First-principles data

compound, space group, experiment, functional, result
K3Ag(SO4)2, "P-3m1, No. 164", -, DFT-r2SCAN, energy above hull 19 meV/atom; cohesive energy 4.20 eV/atom; density 3.32 g/cm³
garnet-type Mn3Cr2Ge3O12, -, "volume = 10.80 Å³/atom (293 K, diffraction)", r2SCAN+U, volume 10.9 Å³/atom
C9H10ClF2NPd, P-1, -, r2SCAN+rVV10, "electrons per atom (filled shells, C 2p) 2.8; band centre from the valence band top (filled shells, C 2p) -5.24 eV; electrons per atom (filled shells, Cl 3p) 5.5; band centre from the valence band top (filled shells, Cl 3p) -2.72 eV; electrons per atom (filled shells, F 2p) 5.2; band centre from the valence band top (filled shells, F 2p) -6.39 eV"
Mg2Nb2MoO8, "C2/c, No. 15", -, r2SCAN+U, nearest neighbours (Nb–O) 1.91 Å; nearest neighbours (Mg–O) 1.98 Å; nearest neighbours (Mo–O) 2.13 Å